Ca2SnS2Se2 in I4/mmm was studied in OFR2, where its electronic density of states near the Fermi level (within about 0.2 eV) equals 0.322 states/eV per atom. Within HSE, Ga6P2BiSb3 in #156 (remark: doubtful: it includes the strain energy of another functional's geometry) is found to have an E_form of -0.20 eV atom⁻¹. Ga2Al2NP3 in #156 (uniaxial ε_[0001] = +3%, ε_⊥ = 0) was studied in B3PW91, where its calculated E_g (direct) equals 1.123 eV. Within HSE, ordered Mg0.6Hg0.4Se0.2Te0.8 in #160 ((0001) biaxial strain, ε = +1%) is found to have a calculated E_g (direct) of 1.166 eV, an E_strained − E_unstrained of 1.522 meV per atom and an avg. in-plane stress (+ = tension) of 0.754 GPa. Within vdW-DF2, C6H6GaIO2 in #2 (remark: doubtful) is found to have a m_e* of 2.99 mₑ. Within RPA@r2SCAN, LaTlS2 in #166 (ordered P2/m structure with 50% unlike-atom pairs) is found to have a ΔE relative to the R-3m configuration of 0.123 meV per atom. Experiment gives unstrained UReB3 (P63/mmc) a volume of 11.40 Å³/atom (diffraction). UReB3 in #194 (uniaxially strained by +1.6% along [11-20]) was studied in r²SCAN, where its mean atomic volume equals 11.4 Å³ per atom. Within MACE-MPA-0 (machine-learned potential), Li4CuCl5 in R3m is found to have a modulus of rigidity (Hill average) of 9.22 GPa, an aggregate Young's modulus Y (VRH) of 24.68 GPa, an elastic stiffness constant C11 of 41.53 GPa, an elastic stiffness constant C12 of 20.76 GPa, an elastic stiffness constant C13 of 15.26 GPa and an elastic stiffness constant C33 of 43.48 GPa. Within r²SCAN, ScCuSSe in #12 is found to have a mean atomic volume of 19.6 Å³ per atom. Sr2CaMgCl8 in Cmmm (+2% biaxial strain in the (100) plane, other dimensions held) was studied in MACE-MPA-0 (machine-learned potential), where its E_strained − E_unstrained equals 5.077 meV per atom and its avg. in-plane stress (+ = tension) equals 1.283 GPa. Within r²SCAN, PdAg in #227 is found to have an electronic density of states near the Fermi level (within about 0.2 eV) of 0.515 states/eV per atom. Within r2SCAN+rVV10, AuZnI3 in #12 (remark: doubtful: the cell's symmetry or starting geometry may have kept it from a lower structure) is found to have an average nearest-neighbor distance at the 3-coordinate Au site of 2.715 Å.